Computed values

* MgCd3 (Pmmn, no. 59): PBEsol reflectance at 589 nm 86.64 %, extinction coefficient κ (λ = 589 nm) 5.918, n at 193 nm 0.099, extinction coefficient κ (λ = 193 nm) 1.488
* GaAl3BP5 (R3m): PBEsol mean atomic volume 18.6 Å³/atom
* Li3NbO8 (I-42m, no. 121): HSE06 enthalpy of formation -1.38 eV/atom
* PtAu4Mg4 (I4/mmm), on the lattice of PtAu4Ag4: r2SCAN density of states within about 0.2 eV of the Fermi energy 0.360 states/eV per atom
* InGaP2 (P3m1), +1.5% biaxial strain in the (0001) plane, other dimensions held: AM05 electron band mass 0.08 mₑ; vs measured: InGaP2 (alloy, F-43m): electron mass 0.092 m_e (film, optically detected cyclotron resonance)
* SnBr2I2 (C2/c, no. 15), at a pressure of 1 GPa: LDA (remark: doubtful) electron band mass 0.66 mₑ
* Pt2Zn4GaSi (P-6, no. 174): PBEsol enthalpy of formation -0.41 eV/atom
* Ni2Cu2Al3 (I4mm, no. 107), ε_biax = +2.4% in the (001) plane: HSE06 mean atomic volume 12.4 Å³/atom
* carbon dioxide (Pa-3, no. 205), -1.5% [110] uniaxial strain: LDA computed bandgap energy 7.47 eV
* Sc2FeZn4Ge2 (I4/mmm, no. 139), in the Sc2FeAl4Ge2 lattice: vdW-DF2 computed bandgap energy 0.00 eV
* AgScInAl (Pmmm): HSE06 (remark: doubtful: it includes the strain energy of another functional's geometry) enthalpy of formation -0.33 eV/atom
* In8N3As4P (P3m1, no. 156): PBEsol enthalpy of formation 0.07 eV/atom
* Ta2MoGe2Si4 (C2, no. 5), at a pressure of 6 GPa: N12 reflectance at 589 nm 53.17 %, n at 589 nm 5.117, extinction coefficient κ (λ = 589 nm) 2.508, n at 193 nm 2.051, extinction coefficient κ (λ = 193 nm) 3.640
* Li8Cu (I4/mmm, no. 139): r2SCAN density of states within about 0.2 eV of the Fermi energy 0.438 states/eV per atom
* Ba6HfTi3O14 (Amm2, no. 38): HSE06 computed bandgap energy 3.42 eV
* GeI3 (R-3), -3% biaxial strain in the (10-10) plane: PET-OMAD-S+D3(BJ) (machine-learned potential) mean atomic volume 35.1 Å³/atom
* wurtz-kesterite Ag2ZnSiS4: r2SCAN hole conductivity effective mass (directional harmonic mean) 0.907 mₑ
* pseudowollastonite-type strontium metasilicate, ε_biax = -1.5% in the (010) plane: MACE-MPA-0 (machine-learned potential) mean atomic volume 15.2 Å³/atom; vs measured: unstrained SrSiO3 (C2/c): volume 14.87 Å³/atom (293 K, diffraction)
* BaPdNiAl5 (Imm2, no. 44): PBEsol enthalpy of formation -0.55 eV/atom
* InAl4As4Sb (I-4m2), at 8 GPa: PBEsol photon energy at which the absorption coefficient reaches 10 μm⁻¹ 2.510 eV, reflectance at 589 nm 34.94 %, n at 589 nm 3.886, extinction coefficient κ (λ = 589 nm) 0.141, n at 193 nm 1.095
* laitakarite (Bi4Se3) (R-3m, no. 166), (10-10) plane strained biaxially by +2%, remaining dimensions unchanged: PBEsol+D3 computed bandgap energy 0.00 eV
* Pb4CdS4Te (I4/m): PBEsol (remark: doubtful) hole conductivity effective mass (directional harmonic mean) 0.384 mₑ
* MoTlCl6 (Fm-3m, no. 225): r2SCAN ρ_calc 2.571 g/cm³, average nearest-neighbor distance 2.437 angstrom, a-axis lattice constant 10.98 angstrom, Cl-site bond distance averaged over the first neighbor shell 2.334 angstrom
* Ag4Ba2SrCaBi4 (C2/m, no. 12): r2SCAN+SOC (remark: doubtful: it includes the strain energy of another functional's geometry) enthalpy of formation -0.71 eV/atom